Calculated properties

- CoNiAl2 (Cmcm): MACE-MPA-0 (machine-learned potential) cell volume per atom 11.8 Å³/atom
- Cs₂LiVO₄ (Cmc2₁, orthorhombic): DFT (PBEsol) cell volume per atom 18.5 Å³/atom [lab value: volume 19.02 Å³/atom (diffraction)]
- CoAg (P6̄m2, hexagonal): DFT (PBEsol) cell volume per atom 13.8 Å³/atom
- La₂AlGaO₆ (C2/m, monoclinic): r²SCAN+D3(BJ) cell volume per atom 11.2 Å³/atom
- A15 Nb3Al (Pm-3n): r²SCAN+rVV10 cell volume per atom 17.3 Å³/atom
- Li₂AgSn (Fm3̄m, cubic): DFT (PBE) cell volume per atom 17.5 Å³/atom [lab value: volume 17.68 Å³/atom (diffraction)]
- Cu₃VSe₃S (R3m, rhombohedral): DFT (PBEsol) cell volume per atom 20.4 Å³/atom
- Co₄HfZrSi₃Ge (Amm2, orthorhombic): DFT (PBE) cell volume per atom 13.9 Å³/atom